First-principles data

| compound | space group | case | functional | result | lab value |
|---|---|---|---|---|---|
| tetragonal PbTiO3 | - | Cl_O center (2-fold site), 1 in 18 | r²SCAN | calculated largest energy gap near the Fermi level 2.394 eV; calculated E_gap (HOMO-LUMO) 0.000 eV | - |
| alpha-cristobalite SiO2 | P4_12_12 | Bi_Si center, 1 in 8 | SCAN | calculated largest energy gap near the Fermi level 4.077 eV; calculated E_gap (HOMO-LUMO) 0.833 eV | undoped SiO2 (P3221): optical gap = 9.65 eV (low-loss EELS onset) |
| wurtzite ZnTe | P63mc | - | HSE06@PBE | calculated largest energy gap near the Fermi level 2.028 eV; calculated E_gap (HOMO-LUMO) 2.028 eV | ZnTe (P63mc): band gap = 2.3 eV (nanostructure, micro-photoluminescence of single nanowires at room temperature) |
| GaSe | - | Ga_Se^× center in a sheet, 36-atom cell | HSEsol | calculated largest energy gap near the Fermi level 0.965 eV; calculated E_gap (HOMO-LUMO) 0.205 eV; largest local spin magnetic moment μ_spin 0.169 Bohr magnetons | - |
| In2GaAlN4 | I-42m | - | HSE06@PBE | calculated largest energy gap near the Fermi level 1.691 eV; calculated E_gap (HOMO-LUMO) 1.691 eV | - |
| 24R-SiC | R3m | - | PBE+D3(BJ) | calculated largest energy gap near the Fermi level 1.721 eV; calculated E_gap (HOMO-LUMO) 1.721 eV | band gap = 2.73 eV (24-layer polytype, optical) |
| Al3PAs2 | Imm2 | - | HSE | calculated largest energy gap near the Fermi level 2.116 eV; calculated E_gap (HOMO-LUMO) 2.116 eV | - |
| Cs2SiAsP | Ima2 | P_As^× center, 30-atom cell | HSE06@PBE | calculated largest energy gap near the Fermi level 1.928 eV; calculated E_gap (HOMO-LUMO) 1.928 eV | - |